At the DFT-LDA level, orthorhombic BiNbO4 (Cmc21) (-2% uniaxial strain along [100]) shows a calculated smallest valence-to-conduction band gap at the same k-point of 2.791 eV. Measurements on unstrained BiNbO4 (P-1) find a band gap of 3.36 eV (powder, diffuse reflectance). According to PBEsol+SOC, tetragonal BiTeU (P4/nmm) (+3% biaxial strain in the (001) plane, other dimensions held) has a density of states within about 0.2 eV of the Fermi energy of 1.877 states/eV per atom, a maximum atom-resolved spin moment of 2.130 μB and a magnitude of the largest atomic orbital magnetic moment of 3.483 μB. At the DFT (PBEsol) level, trigonal Pb2SrTe3 (P-3m1) (on the lattice of SrSn2Te3) shows an elastic tensor component C13 of 41.65 GPa, an elastic tensor component C33 of 69.92 GPa, an elastic tensor component C44 of 45.53 GPa, a Poisson's ratio (Voigt–Reuss–Hill average) of 0.281, a v_L (polycrystal) of 3.364 km s⁻¹ and a transverse wave speed c_T in a polycrystalline solid of 1.856 km s⁻¹. At the DFT (PBEsol) level, cubic GeHfIrMn (F-43m) shows a calculated E_gap of 0.15 eV. According to TASK, monoclinic C2H4N2Se2 (P21/c) (at 2 GPa) has a calculated smallest valence-to-conduction band gap at the same k-point of 2.334 eV. At the B3LYP+SOC level, TlInCdGeSe4 (I222) shows a calculated E_gap of 1.18 eV. At the HSE06 hybrid DFT level, triclinic Cl12Cu2SiSn (P-1) shows a net magnetic moment μ of 0.12 Bohr magnetons per atom. According to DFT (PBEsol), hexagonal Au5W (P-62m) (+2.4% biaxial strain in the (0001) plane) (remark: doubtful: two programs disagree under PBEsol) has a n at 193 nm of 1.173.